First-principles data

According to SevenNet-0 (machine-learned potential), tetragonal Ba2SnTiO6 (P4/mmm, #123) (under biaxial strain of -3% in the (110) plane) has a volume of 13 Å³/atom. At the GGA-PBE level, rhombohedral LaBiAl2O6 (R32, #155) (under biaxial strain of -4.5% in the (0001) plane) shows a strain normal to the (0001) plane of 2.467 %. According to r²SCAN, tetragonal CsAgF3 (I4/mcm, #140) has a lattice constant a of 6.326 Å, a lattice constant c of 8.730 Å, a density of 5.661 g/cm³, a mean distance to the nearest neighbour of 2.325 Å, a shortest distance from Ag to its first shell of neighbours of 2.104 Å and a longest distance from Ag to its first shell of neighbours of 2.183 Å. When CsAgF3 (I4/mcm) is measured, a = 6.489, c = 8.52 Å (powder, X-ray diffraction). At the GGA-PBE level, a 2D sheet of HfTeO2 shows a density of states within about 0.2 eV of the Fermi level of 0.218 states/eV per atom. At the r²SCAN level, tetragonal Ni4Co4CN (P4/mmm, #123) (remark: doubtful: it includes the strain energy of another functional's geometry) shows a formation energy of 0.2 eV/atom. According to GGA-PBE, TiSnO4 (Cmmm) has a volume of 12 Å³/atom. At the Tersoff (force field) level, 18H-silicon carbide (under biaxial strain of -2% in the (11-20) plane) shows a volume of 10 Å³/atom. Experimentally, unstrained SiC (24-layer polytype, R3m) has a volume of 10.37 Å³/atom (diffraction). At the r2SCANh level, TiSiO4 (P2) (+3.6% biaxial strain in the (001) plane, other dimensions held) shows a computed smallest direct gap of 4.798 eV. According to rVV10, HfSiC2 (Cm) (remark: doubtful: it includes the strain energy of another functional's geometry) has a formation energy of -0.1 eV/atom. According to MACE-MPA-0 (machine-learned potential), HfSnGe2O8 (Cm) has a formation energy of -2.2 eV/atom. According to MACE-MPA-0 (machine-learned potential), A15 trivanadium silicide (Pm-3n, #223) has a volume of 13 Å³/atom. As measured, it has a volume of 13.24 Å³/atom (diffraction). According to GGA-PBEsol, fcc Fe (Fm-3m) (remark: not the ground state; doubtful) has a shear modulus (Hill average) of 189.5 GPa, a Young's modulus (Hill average) of 469.8 GPa, an elastic constant C11 of 455.0 GPa, an elastic constant C12 of 223.5 GPa, an elastic constant C44 of 263.7 GPa and a Poisson's ratio (Hill average) of 0.240. When it is measured, the Young's modulus is 120 GPa (austenite (fcc), 1185 K, dynamic technique), the C11 is 154 GPa (fcc, 1428 K), the C12 is 122 GPa (fcc, 1428 K) and the C44 is 77 GPa (fcc, 1428 K). When Fe (α, Im-3m) is measured, the shear modulus is 82 GPa (293 K). When Fe (α, bcc, Im-3m) is measured, the Poisson's ratio is 0.28. At the r²SCAN level, BaPbZr2O6 (P4/mmm) shows a volume of 15 Å³/atom. According to GGA-PBEsol, orthorhombic SnSi3O8 (Pmmm, #47) has a longest distance from Si to its first shell of neighbours of 1.902 Å. According to MACE-MPA-0+D3(BJ) (machine-learned potential), trigonal GeSSe (P3m1, #156) has an elastic constant C44 of 6.93 GPa. At the r2SCAN+D4 level, Cd2Sb2Te5 (P-3m1) (remark: doubtful: it includes the strain energy of another functional's geometry) shows a formation energy of -0.3 eV/atom. At the GGA-PBEsol level, orthorhombic MnTaO2Se2 (Cmmm, #65) shows a density of 7.276 g/cm³, a mean distance to the nearest neighbour of 2.185 Å, a lattice constant a of 7.097 Å, a lattice constant b of 8.832 Å, a lattice constant c of 3.101 Å and a mean distance from the Mn site to its 2 nearest neighbours of 2.285 Å. At the GGA-PBEsol level, rhombohedral AlGa3O6 (R3, #146) shows a volume of 9 Å³/atom. According to PET-OMAD-S (machine-learned potential), Ru2CTe (Pmn21) has a formation energy of 0.3 eV/atom. At the PET-OMAD-S (machine-learned potential) level, Ni2Cu3Al3 (C2/m) (+3% biaxial strain in the (010) plane) shows a volume of 13 Å³/atom. At the HSE level, hexagonal InP (indium phosphide) (P6_3mc, #186) (same cell size and shape as InAs) shows a computed band gap of 0.6 eV. In the lab, InP (P63mc) shows a band gap of 1.42 eV (nanostructure, 300 K, photoluminescence). At the HSEsol level, GeSi9 (I-4) shows a computed smallest direct gap of 1.781 eV. According to LDA, rhombohedral Pb3Ge2 (R-3m, #166) has a volume of 25 Å³/atom. At the MACE-MPA-0 (machine-learned potential) level, a sheet of ScSbSeTe2 shows a lowest optical phonon at the zone centre (negative if imaginary) of 37.04 cm⁻¹. According to PBE+D3(BJ), rhombohedral Sb2Se2Te (R-3m, #166) (+3% biaxial (0001) strain at constant perpendicular cell length) has a mean distance to the nearest neighbour of 2.917 Å, a shortest distance from Te to its first shell of neighbours of 3.174 Å and a longest distance from Te to its first shell of neighbours of 3.174 Å. According to GGA-PBEsol, Pd4Se (P-421c) (+1.5% uniaxial strain along [001]) has a density of states within about 0.2 eV of the Fermi level of 0.457 states/eV per atom, an energy relative to the unstrained cell of 0.760 meV/atom and a uniaxial stress, positive in tension of 1.129 GPa. At the GW (G0W0@PBE) level, 2H-WSSe (P6_3mc, #186) (under biaxial strain of -1% in the (0001) plane) shows a computed band gap of 1.2 eV. In experiments on WSSe (P3m1), the optical gap is 1.9 eV (film, 1 layer, 0 K, photoluminescence). At the GGA-PBE level, NaCl-type magnesium selenide shows a density of 4.113 g/cm³, a mean distance to the nearest neighbour of 2.752 Å, a lattice constant a of 5.504 Å and a mean distance from the Se site to its 6 nearest neighbours of 2.752 Å. As measured, MgSe (Fm-3m) has a density of 4.2 g/cm³ (rock salt) and a = 5.462 Å (rock salt). According to revPBE+D3, tellurium-I has a volume of 33 Å³/atom. As measured, it has a volume of 33.94 Å³/atom (diffraction). According to MACE-MPA-0 (machine-learned potential), tetragonal TaHfN (P4/nmm, #129) has a volume of 15 Å³/atom. According to AM05, tetragonal BaPbTi2O6 (P4/mmm, #123) has a computed smallest direct gap of 1.948 eV. According to GGA-PBEsol, Sr2ZnMoO6 (I4/m) has a volume of 12 Å³/atom. Measurements on it find a volume of 12.46 Å³/atom (diffraction).